First-principles data

According to PBEsol, CuHf3N4 (Pm-3m) has a bulk modulus of 269 GPa.

According to PBEsol, In3GaAlP5 (R3m) has a bulk modulus of 73 GPa.

At the HSE06 level, tetragonal Ca2CdZn2Te5 (I-4m2, no. 119) shows a bulk modulus of 36 GPa.

According to PBEsol, monoclinic K2ThSnS4 (P2/m, no. 10) has a bulk modulus of 40 GPa.

According to PET-MAD-S 1.6 (machine-learned potential), orthorhombic AlGa2NAs2 (Imm2, no. 44) has a bulk modulus of 93 GPa.

According to PET-OMat-S (machine-learned potential), K3In2Br5 (I4/mmm) has a bulk modulus of 15 GPa.

As measured, Ti3Al (P63/mmc) has a bulk modulus of 113 GPa. According to r²SCAN, L12 Ti3Al (Pm-3m) has a bulk modulus of 118 GPa.

According to PET-OMAD-S (machine-learned potential), monoclinic In2Sc3P3N2 (C2/m, no. 12) has a bulk modulus of 85 GPa.

At the PBEsol level, monoclinic Mo2InGaO6 (Pm, no. 6) shows a bulk modulus of 85 GPa.

At the HSE06 level, cubic Nb2MoAu (Fm-3m, no. 225) (remark: doubtful: the cell is unstable against strain in DFT) shows a bulk modulus of 215 GPa.

At the PET-OMAD-S (machine-learned potential) level, orthorhombic TiAgB (Cmcm, no. 63) shows a bulk modulus of 158 GPa.

At the SevenNet-0+D3(BJ) (machine-learned potential) level, H2AsPZrO6 (P3) shows a bulk modulus of 26 GPa.

At the PBEsol level, rhombohedral Pb5SSe2Te2 (R3m, no. 160) shows a bulk modulus of 51 GPa.

According to PBEsol, ScTiIr2 (Cmmm) has a bulk modulus of 212 GPa.

At the PET-OMAD-S (machine-learned potential) level, orthorhombic Ni3PdO4 (Fmmm, no. 69) shows a bulk modulus of 188 GPa.

At the PBEsol level, Sn2Si2Ge3C (Cmm2) shows a bulk modulus of 78 GPa.

According to PET-OMat-S (machine-learned potential), monoclinic Ca3FeCu2O6 (C2/m, no. 12) has a bulk modulus of 112 GPa.

According to r²SCAN, rhombohedral GaAlS3 (R3c, no. 161) has a bulk modulus of 103 GPa.

At the PBEsol level, trigonal Ga3PAsSb (P3m1, no. 156) shows a bulk modulus of 65 GPa.

According to PET-OMAD-S (machine-learned potential), SnSi7 (Cmm2) has a bulk modulus of 73 GPa.

At the PBEsol level, tetragonal LaIrGa3 (I4mm, no. 107) shows a bulk modulus of 100 GPa.

According to r²SCAN, orthorhombic InBPAs (Pmm2, no. 25) has a bulk modulus of 92 GPa.

According to PBEsol, tetragonal ordered NbW0.5Mo0.5 (P4/mmm, no. 123) has a bulk modulus of 241 GPa.

Experimentally, YZn (Pm-3m) has a bulk modulus of 62 GPa. At the PBEsol level, B2 YZn (Pm-3m, no. 221) shows a bulk modulus of 66 GPa.